As measured, Mg0.25Zn0.75O (alloy, wurtzite, P63mc) has a band gap of 3.8 eV (film, 300 K, optical absorption). When MgZn3O4 (Cm) (under -2.4% of biaxial strain in the (11-20) plane) is calculated with PBE+U, the calculated widest gap near the Fermi level is 2.077 eV and the calculated gap between filled and empty levels is 2.077 eV. When a neutral native Al interstitial in ordered In0.5Ga0.25Al0.25O (P-3m1) (32-atom cell, from the pure elements) is calculated with MACE-MPA-0 (machine-learned potential), the formation energy is -0.23 eV. When δ-WN (P-6m2) is calculated with DFT (r2SCAN), the density of states within about 0.2 eV of the Fermi level is 0.481 states/eV per atom and the mean Fermi velocity is 7.434 10⁵ m/s. When MoW2GeSi5 (Cm) is calculated with PET-OMat-S (machine-learned potential), the bulk modulus is 202 GPa.